Crystal & Space group & System & Theory & Remark & Result & observed \\
\hline
La3InSi & Pm-3m & - & DFT (PBE) & - & DOS within ~0.2 eV of E$_{F}$ 1.120 states/eV per atom; Voigt–Reuss–Hill shear modulus 20.94 GPa; Hill Young's modulus E$_{H}$ 52.89 GPa; elastic stiffness coefficient c$_{11}$ 90.62 GPa; elastic stiffness coefficient c$_{12}$ 10.52 GPa; elastic stiffness coefficient c$_{44}$ 13.14 GPa & - \\
CSi11 & P3m1 & - & DFT (PBEsol) & - & volume 18.4 Å³/atom & - \\
Ag2PdSn & Pm & -1% biaxial strain in the (100) plane & CHGNet 0.3.0 (machine-learned potential) & doubtful: it relaxed to a cell whose proportions differ from the given one's by over 8% & volume 18.7 Å³/atom & - \\
Sr2HfZrO6 & Pmm2 & - & DFT (PBEsol) & - & heat of formation -3.42 eV/atom & - \\
B1 AgBr & - & - & PW91 & - & volume 25.0 Å³/atom & volume = 24.07 Å³/atom (diffraction) \\
CaZn2 & P6/mmm & +2% biaxial strain in the (0001) plane & DFT (PBEsol) & - & calculated electronic band gap 0.00 eV & - \\
InGa7Se8 & P3m1 & - & MACE-MPA-0+D3(BJ) (machine-learned potential) & - & softest optical mode frequency at q = 0 (negative if unstable) 14.42 cm⁻¹ & - \\
monoclinic KO$_{3}$Cl & - & applied [100]–[010] shear of +1.5% & r2SCAN0 & - & calculated electronic band gap 8.23 eV & unstrained KO3Cl (P21/m): band gap = 8.0 eV (reflection and photoemission yield spectra) \\
ThB$_{12}$ & #225 & 2.5 GPa & SevenNet-l3i5 (machine-learned potential) & - & softest optical mode frequency at q = 0 (negative if unstable) 158.6 cm⁻¹ & - \\
ordered AlP$_{0.5}$As$_{0.5}$ & #31 & - & PET-OMAD-S (machine-learned potential) & - & volume 21.6 Å³/atom & - \\
Ga$_{3}$P$_{2}$Sb & #156 & -3% biaxial strain parallel to (0001) & DFT (r2SCAN) & - & a-axis lattice constant 3.892 Å; c lattice constant 10.00 Å; ρ 4.971 g/cc; ⟨d$_{NN}$⟩ 2.383 Å; shortest bond length from Ga to its first coordination sphere 2.338 Å; largest Ga–ligand distance in the first coordination shell 2.635 Å & - \\
SnGeSi$_{2}$O$_{8}$ & #44 & - & rSCAN & - & electron band mass 0.32 mₑ & - \\
α-quartz GeO$_{2}$ & - & - & DFT (LDA) & - & volume 12.9 Å³/atom & volume = 13.53 Å³/atom (diffraction) \\
WReS$_{2}$Se$_{2}$ & #187 & - & rSCAN & doubtful: it includes the strain energy of another functional's geometry & heat of formation -0.50 eV/atom & - \\
perovskite-type GdRh$_{3}$B & - & -3.6% strain along the [001] axis, no transverse cell relaxation & DFT (PBEsol) & - & magnetization M 1.40 μB/atom & unstrained GdRh3B (cubic perovskite, Pm-3m): saturation moment per atom = 1.374 μB (ceramic, 2 K, isothermal magnetisation) \\
K$_{3}$ZnH$_{5}$ & #140 & +1.5% biaxial strain parallel to (001) & PET-MAD-S 1.6 (machine-learned potential) & - & volume 17.5 Å³/atom & unstrained K3ZnH5 (I4/mcm): volume = 17.83 Å³/atom (diffraction) \\
Si$_{5}$Ge$_{7}$ & #8 & 3 GPa & DFT (LDA) & - & calculated electronic band gap 0.20 eV & - \\
ordered Hg$_{0.5}$Zn$_{0.5}$Te & #115 & - & DFT (PBEsol) & - & relative energy E$_{rel}$ (reference: Pm structure) -190.2 meV atom⁻¹ & - \\
Ba$_{2}$FeNbO$_{6}$ & #123 & -1.5% biaxial strain parallel to (001) & DFT (PBEsol) & not the ground state & relative change in the (001) interplanar spacing 1.566 % & - \\
Mg$_{6}$SSe$_{5}$ & #146 & - & DFT (r2SCAN) & - & ρ 3.089 g/cc; ⟨d$_{NN}$⟩ 2.525 Å; a-axis lattice constant 7.256 Å; c lattice constant 20.25 Å; average Mg-site bond length (4 nearest neighbors) 2.555 Å & - \\
TiMoC$_{2}$ & #25 & - & DFT (PBEsol) & - & ρ 6.734 g/cc; ⟨d$_{NN}$⟩ 2.161 Å; a-axis lattice constant 2.768 Å; b-axis length 2.933 Å; c lattice constant 5.097 Å; average Ti-site bond length (6 nearest neighbors) 2.215 Å & - \\
delafossite PtCoO$_{2}$ & - & +0.75% biaxial strain parallel to (11$\bar{2}$0) & DFT (PBEsol) & - & volume 10.2 Å³/atom & - \\
LiAuF6 & R-3 & +0.8% biaxial strain in the (0001) plane & DFT (r2SCAN) & without LO-TO splitting & highest optical phonon frequency at Γ 626 cm⁻¹ & - \\
IrAgCd$_{4}$Ga$_{2}$ & #160 & - & DFT (r2SCAN) & - & DOS within ~0.2 eV of E$_{F}$ 0.376 states/eV per atom & - \\
cubic antiperovskite Ca$_{3}$SbN & - & [110] axis strained uniaxially by -2% & PW91 & - & volume 22.6 Å³/atom & unstrained Ca3SbN (Pm-3m): volume = 22.87 Å³/atom (diffraction) \\
1T-SnSe$_{2}$ & - & - & DFT (LDA) & - & bulk elastic modulus 44 GPa & - \\
CuNi & #187 & - & PET-OMat-S (machine-learned potential) & - & volume 11.2 Å³/atom & - \\
SrNi2B2O6 & I4/mcm & - & PBE+U & - & volume 12.7 Å³/atom & - \\
BaNiF$_{4}$ & #36 & [100] axis strained uniaxially by +0.75% & vdW-DF & doubtful & electron band mass 1.83 mₑ & - \\
RuNi$_{3}$Si$_{4}$ & #6 & -0.5% biaxial strain parallel to (001) & DFT (PBE) & - & volume 12.5 Å³/atom & - \\
WZ InP & - & [0001] axis strained uniaxially by +3.6% & GFN1-xTB (tight binding) & - & strain energy per atom 10.66 meV atom⁻¹; σ$_{uniaxial}$ (tensile > 0) 3.591 GPa & - \\
Co$_{2}$PtNiSi$_{4}$ & #6 & - & PET-OMat-S (machine-learned potential) & - & volume 12.8 Å³/atom & - \\